Crystal	Symmetry	System	Theory	Formation energy [eV/atom]	observed
CuInO2	P3m1	-	MACE-MPA-0 (machine-learned potential)	-1.0	-
Ni2MnIn	Fm-3m	-	PET-OMat-S (machine-learned potential)	-0.1	formation enthalpy = -97.99 kJ/mol (298 K, direct reaction calorimetry)
HfTiZr2N4	P-6m2	1/1 SL	DFT (PBEsol)	-1.8	-
NbMo3	P4/mmm	-	r2SCAN meta-GGA	-0.1	-